compound	space group	case	measured	functional	remark	result
orthorhombic CsAsS$_6$	Pmn2$_1$	-	-	r²SCAN+rVV10	-	D$_{calc}$ 2.90 g/cc; energy above the convex hull of competing phases 31 meV atom⁻¹; cohesion energy 3.17 eV per atom
monoclinic trihafnium tetranitride	C2/m	-	Hf3N4 (I-43d): volume 10.75 Å³/atom (diffraction)	r²SCAN+rVV10	-	atomic volume 13.0 A^3/atom
tetragonal V$_2$MnB$_2$	P4/mbm	-	-	r2SCAN	-	D$_{calc}$ 6.43 g/cc; energy above the convex hull of competing phases 47 meV atom⁻¹; cohesion energy 5.68 eV per atom; density of states at the Fermi level 0.57 per eV per atom
K2V3O8	P4bm	-	-	r²SCAN+U	-	D$_{calc}$ 2.84 g/cc; energy above the convex hull of competing phases 12 meV atom⁻¹
orthorhombic Ta$_3$Ru$_{12}$Ga$_{10}$Ge	Amm2	(001) surface	-	the study of adsorption in HSE06 (starting from r²SCAN's structures)	-	ΔE$_{ads}$(CO) at the HSE06 level -0.40 eV
trigonal Sc$_2$V$_4$O$_9$	P$\bar{3}$c1	-	-	HSE06	-	theoretical band gap 2.55 eV
Ti3Fe3AlSb3	Imm2	-	-	r2SCAN	-	K$_0$ 153 GPa
hexagonal KB$_4$CN$_3$	P$\bar{6}$m2	-	-	r2SCAN	-	atomic volume 14.2 A^3/atom
NiRu3IrPt2	Pnma	-	-	r2SCAN	-	shear modulus 121 GPa; Young modulus 319 GPa
HgInGaSe2S2	C2	start: r²SCAN	-	G0W0@r²SCAN	-	minimum over k of E$_c$(k) − E$_v$(k) in r2SCAN-based G0W0 2.12 eV; energy difference between the lowest direct and fundamental quasiparticle gaps (G₀W₀, r²SCAN starting point) 0.00 eV
Ba3SnO5	P4/mmm	(100) surface	-	r2SCAN	-	surface energy per unit area 0.89 J/m2
tetragonal Nb$_2$MoB$_2$	P4/mbm	-	-	r2SCAN	-	atomic volume 12.2 A^3/atom
cubic Ag$_3$SO$_4$	Fm$\bar{3}$m	-	-	r2SCAN	-	magnetic moment 0.00 Bohr magnetons per atom
tetragonal Zn$_2$BPN$_4$	I$\bar{4}$	-	-	r2SCAN	-	D$_{calc}$ 5.30 g/cc; energy above the convex hull of competing phases 91 meV atom⁻¹; cohesion energy 4.62 eV per atom
Sc11ThN12	P4/mmm	-	-	r2SCAN	-	atomic volume 12.1 A^3/atom
Ni8GeSi7	P-1	(1-10) surface, no spin	-	r2SCAN	-	workfunction 4.57 eV
cubic CdB$_6$O$_{10}$	P2$_1$3	-	-	HSE06	-	theoretical minimum direct band gap 6.01 eV
rhombohedral MgTi$_6$Ru$_7$	R$\bar{3}$	(11$\bar{2}$0) surface	-	r2SCAN	-	workfunction 3.99 eV
monoclinic LiSr$_3$AlAs$_2$Se$_2$	P2/m	neutral vacancy on the Se sublattice (VSe), Se-rich	-	r2SCAN	-	E$_{form}$ 5.12 eV
triclinic Li$_{16}$Zn$_8$Al$_{16}$Se$_{37}$S$_2$	P1	neutral vacancy on the Zn sublattice (VZn), Zn-rich	-	r²SCAN+rVV10	-	E$_{form}$ 0.25 eV
YRhMoO6	P-31c	-	-	r2SCAN	-	D$_{calc}$ 5.72 g/cc; energy above the convex hull of competing phases 81 meV atom⁻¹; cohesion energy 5.84 eV per atom
Ag5Ga	P-62m	-	-	r2SCAN	-	D$_{calc}$ 9.90 g/cc; cohesion energy 2.86 eV per atom; density of states at the Fermi level 0.237 per eV per atom
orthorhombic Tl$_2$SrO$_4$	Pnma	-	-	r2SCAN	-	formation energy per atom -1.49 eV per atom
rhombohedral Pd$_8$InB	R$\bar{3}$	(10$\bar{1}$1) surface	-	r2SCAN	-	workfunction 4.46 eV
tetragonal Ag$_2$MgI$_4$	I$\bar{4}$	-	-	r²SCAN+rVV10	-	formation energy per atom -0.64 eV per atom
Cs2Cu4Te3S12	R3	-	-	a learned potential, on slabs that it relaxed and DFT didn't	-	⟨γ⟩_Wulff (MLIP-relaxed slabs, not DFT-relaxed) 0.12 J/m2; fractional contribution of the dominant facet family to the Wulff surface area, using MLFF-relaxed rather than DFT-relaxed slabs 65 %; equilibrium morphology flatness from MLFF-optimised slabs without DFT re-optimisation 1; equilibrium morphology elongation (slabs optimised with an ML potential, not with DFT) 1.3; equilibrium morphology sphericity (slabs optimised by ML potential, not by DFT) 0.88
triclinic Rb$_8$Mo$_3$O$_{12}$(AsO$_4$)	P$\bar{1}$	-	-	r²SCAN+U	-	K$_0$ 25 GPa
monoclinic KPtVO$_4$	C2/m	(001) surface	-	r²SCAN+rVV10	-	surface energy per unit area 0.35 J/m2
tetragonal MnFe$_6$Co	P4/mmm	(100) surface	-	r2SCAN	-	surface energy per unit area 2.44 J/m2
AgSc31Se32S16	C2/m	-	-	r²SCANh	-	atomic volume 23.3 A^3/atom
monoclinic bismuth orthoniobate	C2/c	-	-	r2SCAN	with spin-orbit coupling	energy above the convex hull of competing phases 32 meV atom⁻¹
monoclinic CoMnO$_4$	C2/c	-	-	r²SCAN+U	-	formation energy per atom -1.27 eV per atom